PET-OMAD-S (machine-learned potential) predicts that Au2HgSiTe4 (space group I-42m) has an E_form of 0.00 eV per atom.
r²SCAN gives neutral Ga on the P site (Ga_P) (site 3 of 5) in AsGa6P5 (space group P3m1, no. 156) (36-atom cell, from the pure elements) (remark: doubtful: it includes the strain energy of another functional's geometry) a formation energy of 2.87 eV.
PBE predicts that the (11-20) surface plane of ordered MgS0.5Se0.5 (space group P3m1, no. 156) (8.3 Å film) has an ionization potential of 6.30 eV.
PBEsol gives BaSrF2I2 (space group P21/m) a lattice parameter along the a axis of 7.632 angstrom, a length of lattice vector b of 4.559 angstrom, a lattice constant c of 11.96 angstrom, a mass density of 4.161 g/cc, a nearest-neighbor distance averaged over all atoms of 2.714 angstrom and a β (conventional cell) of 97.84 °.
vdW-DF-cx gives ordered Al0.75In0.25N (space group Cm, no. 8) (remark: doubtful: it includes the strain energy of another functional's geometry) an E_form of -1.22 eV per atom.
PET-MAD-S 1.6 (machine-learned potential) predicts that a Cl-for-S substitution (Cl_S) in 1T-tantalum disulfide (1 in 18) (remark: doubtful: it includes the strain energy of another functional's geometry) has a ΔE_sub of -0.91 eV.
SevenNet-0+D3(BJ) (machine-learned potential) gives alpha-PbO2-type SnO2 (space group Pbcn) an E_form of -1.79 eV per atom. Measurements on SnO2 (rutile, P42/mnm) find a formation enthalpy of -138.8 kcal/mol.
PBE+D3(BJ) gives a 2D form of Sb2SeTe2 (space group R3m, no. 160) (3 layers) a nearest-neighbor distance averaged over all atoms of 2.948 angstrom, a vertical distance between the top and bottom atoms of 26.73 angstrom and a mean layer spacing of 9.750 angstrom.
SCAN gives neutral interstitial Nb (Nb_i) in Nb2O8ScY (space group P2, no. 3) (24-atom cell, from the pure elements) (remark: doubtful: it includes the strain energy of another functional's geometry) a formation energy of 3.70 eV.
PBE predicts that the (11-20) surface plane of AuBiCuSn (space group P3m1, no. 156) (6.7 Å film) has a density of electronic states g(E) within roughly 0.2 eV on either side of the Fermi level of 0.532 states/eV per atom.
PBE gives rhombohedral chromium(III) selenide (space group R-3, no. 148) a density of electronic states g(E) within roughly 0.4 eV on either side of the Fermi level of 0.277 states/eV per atom, a spin polarisation near the Fermi level of 90.15 % and a largest on-site spin moment of 3.071 Bohr magnetons. Experiment gives it an ordered moment of 2.6 μB (for Cr, 6.5 K, quoted from the magnetic structure study of Adachi et al.).
vdW-DF gives diruthenium phosphide (Ru2P) (space group Fm-3m, no. 225) a computed band gap of 0.00 eV.
PBE+D3(BJ) predicts that a 2D form of cerium tritelluride (CeTe3) (space group Cmcm, no. 63) (1 layer) has an E_form of -0.90 eV per atom.
SCAN gives MoTi (space group Cmmm, no. 65) a density of electronic states g(E) within roughly 0.2 eV on either side of the Fermi level of 1.019 states/eV per atom and an avg. Fermi velocity vF of 5.056 10⁵ m/s.
LDA gives the (100) surface plane of molybdenum diarsenide (MoAs2) (space group C2/m, no. 12) (7.9 Å film) (remark: doubtful: it includes the strain energy of another functional's geometry) a γ_surf of 1.55 J/m^2.
PBE gives the (11-20) surface plane of Al2NP (space group P3m1, no. 156) (7.0 Å film) an ionization potential of 5.32 eV.